Calculations on MgSn$_2$S$_2$Se (space group Immm) (in the unit cell of MgPb$_2$S$_2$Se) with DFT-HSE06 yield an avg. NN distance r$_{NN}$ of 2.812 Å and a mean bond length between the Sn site and its 6 nearest neighbours of 2.974 Å.
Calculations on Ta$_2$AlC MAX phase ((11$\bar{2}$0) plane strained biaxially by -1%) with LAK yield a density of states within about 0.2 eV of the Fermi energy of 0.289 states/eV per atom.
With DFT-PBEsol, we obtain for Er$_2$BiTe (space group R$\bar{3}$m) a crystallographic density D$_x$ of 9.146 g/cm3, an avg. NN distance r$_{NN}$ of 3.115 Å, an a of 4.413 Å, a lattice parameter c of 21.67 Å and a mean bond length between the Er site and its 6 nearest neighbours of 3.123 Å.
With HISS, we obtain for HgNi (space group Pm$\bar{3}$m) (remark: without LO-TO splitting) a maximum zone-center phonon frequency (no LO-TO splitting) of 185 cm^-1.
With DFT-PBEsol, we obtain for Cs$_2$TiF$_4$Cl$_2$ (space group C2/m) ((001) plane strained biaxially by -1.6%) (remark: doubtful) a lattice parameter c of 7.229 Å and an out-of-plane strain ε$_⊥$ for the (001) orientation of 1.690 %.
With DFT-HSE06, we obtain for Ba2InPO6 (space group Fm-3m) (on the lattice of Ba2InSbO6) a calculated minimum vertical band gap of 0.587 eV.
Calculations on MgCuAl (space group Cmcm) with optB88-vdW (remark: doubtful: it includes the strain energy of another functional's geometry) yield a formation energy per atom of -0.14 eV per atom.
Calculations on FrCs$_3$Br$_4$Cl$_4$ (space group Amm2) with DFT-r2SCAN (remark: doubtful) yield a hole conductivity effective mass (directional harmonic mean) of 1.304 mₑ.
Calculations on Zr$_3$MoW$_2$Si$_3$ (space group Amm2) with DFT-r2SCAN yield a formation energy per atom of -0.59 eV per atom.
Calculations on KBaV$_2$O$_6$ (space group Fm$\bar{3}$m) (in the unit cell of KBaTa$_2$O$_6$) with PBEsol+SOC yield a net magnetic moment μ of 0.00 μ_B/atom.
As measured, unstrained GaN (zincblende, F-43m) has a band gap of 3.28 eV (0 K). Calculations on zinc-blende GaN (space group F-43m) (+2.25% uniaxial strain along [111]) with r²SCAN+D3(BJ) yield a calculated minimum vertical band gap of 2.111 eV.
Measurements on AgAlS2 (I-42d) at ambient pressure find a band gap of 3.13 eV (single crystal, room-temperature gap). With r²SCANh, we obtain for chalcopyrite AgAlS$_2$ (at p = 1 GPa) a calculated energy band gap of 3.23 eV.
With DFT-PBEsol, we obtain for TlHGeF$_6$ (space group P1) (in the unit cell of TlHSnF$_6$) a lowest ω$_{opt}$(Γ) (< 0 if imaginary) of 31.17 cm^-1, an orientationally averaged electronic relative permittivity ε$_r$,∞ of 2.183 and a directionally averaged long-wavelength refractive index of 1.478.
With MACE-MPA-0 (machine-learned potential), we obtain for Rh2SnPb3 (space group Pn-3m) a S-wave velocity of the polycrystalline material of 1.435 km s⁻¹ and a Debye temperature from elastic constants of 165.9 K.
Calculations on SiGeO$_4$ (space group P1) ((100) biaxial strain, ε$_∥$ = +1%, ε$_⊥$ = 0) with LAK yield a calculated energy band gap of 5.17 eV.
With DFT (LDA), we obtain for Zr$_2$CuAs$_4$ (space group P$\bar{4}$m2) a lowest ω$_{opt}$(Γ) (< 0 if imaginary) of 84.23 cm^-1.
With PET-OMat-S (machine-learned potential), we obtain for CaNiCuSi (space group P$\bar{6}$m2) a lowest ω$_{opt}$(Γ) (< 0 if imaginary) of 56.07 cm^-1.
Calculations on La$_2$IrNi (space group R3m) with r²SCAN+rVV10 (remark: doubtful) yield a Fermi-surface average of v$_F$ of 2.553 10⁵ m/s.
Calculations on K2Sn2Se5O (space group P1) with DFT-r2SCAN yield a lowest ω$_{opt}$(Γ) (< 0 if imaginary) of 42.58 cm^-1, an orientationally averaged electronic relative permittivity ε$_r$,∞ of 5.184 and a directionally averaged long-wavelength refractive index of 2.277.
Calculations on AgInTe$_2$O$_8$ (space group C2/m) ((001) plane strained biaxially by -1.5%) with DFT-HSE06 yield an a of 8.946 Å, a b-axis lattice constant of 5.814 Å, a lattice parameter c of 7.910 Å, a crystallographic density D$_x$ of 4.901 g/cm3, an avg. NN distance r$_{NN}$ of 1.866 Å and a shortest Te–X distance (X in the first shell) of 1.786 Å.
Calculations on h-BN (space group P63/mmc) (+4.5% shear strain between [1-100] and [0001]) with rVV10 yield a strain energy per atom of 0.285 meV/atom and a shear stress σ$_s$ of 0.217 GPa.
Calculations on Sb$_4$Te$_4$SeS (space group P2/m) with DFT (LDA) yield a Hill-averaged shear modulus G$_H$ of 24.94 GPa, a Hill-averaged Young's modulus of 62.18 GPa, a Voigt-Reuss-Hill Poisson ratio ν$_{VRH}$ of 0.247, a longitudinal wave speed c$_L$ in a polycrystal of 3.419 km s⁻¹, a S-wave velocity of the polycrystalline material of 1.982 km s⁻¹ and a Debye temperature from elastic constants of 213.2 K.
With LAK, we obtain for ScAuO$_2$ (space group P6$_3$/mmc) ((0001) biaxial strain, ε$_∥$ = +1%, ε$_⊥$ = 0) an electron effective mass m* of 0.65 mₑ.
Calculations on Ta$_2$GeSi$_3$ (space group Amm2) with DFT-PBEsol (remark: without LO-TO splitting) yield a maximum zone-center phonon frequency (no LO-TO splitting) of 339 cm^-1.